LAK run on germania (GeO2) (Pa-3) finished: atomic volume = 9 Å³/atom [measured: GeO2 (P42/mnm): volume 9.26 Å³/atom (diffraction)]
AFQMC run on BaCaLi2Sb2 (P-3m1) finished: atomization energy per atom = 3.210 eV atom⁻¹
DFT-r2SCAN run on HfAl2Si (Cmcm) finished: electron-phonon mass enhancement parameter λ = 0.319, electron MFP at 300 K = 9.857 nm
HSE06+D3(BJ) run on Ta2SnVS8 (Pmm2) finished: atomic volume = 19 Å³/atom